| compound | symmetry | method | atomic volume [Å³/atom] | experiment |
|---|---|---|---|---|
| LiSrVF$_6$ (lithium strontium vanadium fluoride) | P$\bar{3}$1c, no. 163 | r2SCAN+U | 14 | - |
| Sr$_8$Rh$_5$ intermetallic | Pm$\bar{3}$m, no. 221 | DFT (r2SCAN) | 29 | - |
| Sr$_2$AgPtO$_6$ (strontium silver platinum oxide) | P2$_1$/c, no. 14 | DFT (r2SCAN) | 13 | - |
| La$_2$Mg$_4$RhPd intermetallic | Amm2, no. 38 | DFT (r2SCAN) | 23 | - |
| BaSrZnSe$_3$ (barium strontium zinc selenide) | Pnma, no. 62 | r2SCAN+rVV10 | 28 | - |
| SrCd2F6 | P-31m | DFT (r2SCAN) | 17 | - |
| C$_{13}$H$_{15}$ClN$_2$O$_6$ | P2$_1$, no. 4 | r2SCAN+rVV10 | 9 | - |
| Ca$_3$LaBi$_3$ intermetallic | P2$_1$3, no. 198 | r2SCAN+rVV10 | 33 | - |
| Mg$_2$ScCr$_3$S$_8$ (magnesium scandium chromium sulfide) | R$\bar{3}$m, no. 166 | DFT (r2SCAN) | 20 | - |
| double perovskite Ca$_2$FeWO$_6$ | - | r2SCAN+U | 12 | - |
| Li$_2$ZnSnSe$_4$ (lithium zinc tin selenide) | Pc, no. 7 | DFT (r2SCAN) | 25 | volume = 24.45 Å³/atom (296 K, diffraction) |
| Ag$_9$In$_2$Ga intermetallic | P4/mmm, no. 123 | DFT (r2SCAN) | 18 | - |
| MgNiGa$_2$ intermetallic | Cmcm, no. 63 | DFT (r2SCAN) | 15 | - |
| cubic Cl₆Fr₂NaSb | No. 225 | r2SCAN+rVV10 | 31 | - |
| Cs2RhU3O12 | R-3m | DFT (r2SCAN) | 18 | - |
| Rb$_2$Cu(H$_2$P$_2$O$_7$)$_2$·2H$_2$O | P$\bar{1}$, no. 2 | r2SCAN+U | 12 | - |
| VMoO5 | P-1 | r2SCAN+U | 16 | VMoO5 (P4/n): volume = 13.30 Å³/atom (diffraction) |
| Cs$_4$FeSe$_4$ (cesium iron selenide) | P4$_2$/nmc, no. 137 | r2SCAN+rVV10 | 39 | - |
| cubic ytterbium manganese hydride Yb₂MnH₆ | No. 225 | DFT (r2SCAN) | 9 | - |
| CaMg2Ag4Zn | R-3m | DFT (r2SCAN) | 20 | - |
| ScMg$_2$Rh$_5$P$_2$ (scandium magnesium rhodium phosphide) | P4/mbm, no. 127 | DFT (r2SCAN) | 15 | - |
| Ni4Pt | Imma | DFT (r2SCAN) | 12 | - |
| SrRuO$_4$ (strontium ruthenium oxide) | I4$_1$/amd, no. 141 | DFT (r2SCAN) | 17 | - |
| Na$_2$CdUS$_4$ (sodium cadmium uranium sulfide) | P2/m, no. 10 | DFT (r2SCAN) | 22 | - |
| Ni2SnTe3 | P-3m1 | r2SCAN+rVV10 | 22 | - |
| ZrTiAuIn intermetallic | P4mm, no. 99 | DFT (r2SCAN) | 19 | - |
| Sc$_2$V$_4$Ga$_3$C$_3$ (scandium vanadium gallium carbide) | C2/c, no. 15 | DFT (r2SCAN) | 13 | - |
| Tl$_2$Ni$_3$PtSe$_6$ (thallium nickel platinum selenide) | P$\bar{3}$m1, no. 164 | DFT (r2SCAN) | 22 | - |
| Li$_2$PaO$_3$ (lithium protactinium oxide) | Cmmm, no. 65 | DFT (r2SCAN) | 13 | - |
| K$_2$InI$_3$ (potassium indium iodide) | Immm, no. 71 | r2SCAN+rVV10 | 42 | - |
| Eu(SeO$_3$)Br | Pnma, no. 62 | DFT (r2SCAN) | 20 | - |
| Cr$_3$AlC (chromium aluminum carbide) | Pm$\bar{3}$m, no. 221 | DFT (r2SCAN) | 12 | - |